{"formula": "NbSiCSn", "sg": "Pmn21", "xc": "MACE-MPA-0 (machine-learned potential)", "remark": "doubtful: it relaxed to a cell whose proportions differ from the given one's by over 8%", "θD^el [K]": 377.8}
{"formula": "MoVS2Te2", "sg": "P3m1", "xc": "DFT-LDA", "remark": "doubtful: it includes the strain energy of another functional's geometry", "formation energy per atom [eV atom⁻¹]": -0.66}
{"formula": "Al2B2N2AsP", "sg": "P-6m2", "case": "2 + 2 superlattice", "xc": "DFT-LDA", "computed energy band gap [eV]": 0.00}
{"formula": "ordered Ge0.5Sn0.25Si0.25O2", "sg": "P1, #1", "case": "2 + 2 superlattice", "xc": "RPBE", "formation energy per atom [eV atom⁻¹]": -1.54}
{"formula": "ordered Cd0.25Zn0.75Se0.5Te0.5", "sg": "P3m1, #156", "xc": "optB86b-vdW", "average volume per atom [Å^3/atom]": 27.3}
{"formula": "NiCoCrTiSb2", "sg": "R3m, #160", "case": "1 + 1 superlattice", "xc": "DFT (PBE)", "magnetization M [Bohr magnetons per atom]": 0.50}
{"formula": "Mg6O4SeS", "sg": "P-3m1, #164", "case": "2 + 2 superlattice", "xc": "DFT (PBEsol)", "formation energy per atom [eV atom⁻¹]": -2.06}
{"formula": "LaYH2O4", "sg": "Pm", "case": "1 + 1 superlattice", "xc": "r2SCAN meta-GGA", "formation energy per atom [eV atom⁻¹]": -2.85}
{"formula": "ordered Ba0.5Sr0.5ZnNF", "sg": "P4mm, #99", "case": "1 + 1 superlattice", "xc": "DFT (PBE)", "formation energy per atom [eV atom⁻¹]": -1.48}
{"formula": "NiAs-type ferrous telluride", "xc": "DFT (PBE)", "remark": "doubtful: it includes the strain energy of another functional's geometry", "formation energy per atom [eV atom⁻¹]": 0.07}
{"formula": "zinc blende aluminium antimonide", "xc": "DFT (PBE)", "shear modulus (VRH average) [GPa]": 29.08, "Hill Young's modulus EH [GPa]": 73.04, "elastic stiffness coefficient c11 [GPa]": 77.15, "elastic stiffness coefficient c12 [GPa]": 36.21, "elastic stiffness coefficient c44 [GPa]": 36.79, "lab value": "shear modulus = 31.9 GPa, Young's modulus = 83 GPa (polycrystal, 298 K), C11 = 87.69 GPa (single crystal, 298 K), C12 = 44.3 GPa (300 K), C44 = 41.6 GPa (300 K)"}
{"formula": "CsRbSnCl6", "sg": "F-43m", "case": "1 + 1 superlattice", "xc": "HSE03", "computed energy band gap [eV]": 3.64}
{"formula": "HfN", "sg": "P63/mmc", "xc": "MACE-MPA-0 (machine-learned potential)", "formation energy per atom [eV atom⁻¹]": -1.78, "lab value": "HfN (B1, Fm-3m): formation enthalpy = -88.2 kcal/mol (298 K)"}
{"formula": "CuPt-ordered GaSb0.5As0.5", "sg": "R3m, #160", "xc": "DFT (PBEsol)", "D_calc [g cm⁻³]": 5.447, "average nearest-neighbor distance ⟨dNN⟩ [Å]": 2.503, "lattice parameter a [Å]": 4.168, "c [Å]": 20.44, "average distance d_avg from Sb to the 4 nearest atoms [Å]": 2.605}
{"formula": "BiSb (bismuth antimonide)", "sg": "P2/m, #10", "case": "3 + 3 superlattice", "xc": "DFT (PBE)", "D_calc [g cm⁻³]": 7.984, "average nearest-neighbor distance ⟨dNN⟩ [Å]": 2.996, "lattice parameter a [Å]": 7.782, "cell parameter along the b axis [Å]": 4.479, "c [Å]": 11.84, "β (conventional cell) [degrees]": 90.23, "lab value": "BiSb (R-3m): density = 8.392 g/cm³ (284.15 K, specific gravity of Bi-Sb alloy)"}
{"formula": "ordered Zr0.5Ti0.5MoN2", "sg": "Pmm2, #25", "case": "1 + 1 superlattice", "xc": "PET-MAD-S 1.6 (machine-learned potential)", "average volume per atom [Å^3/atom]": 10.3}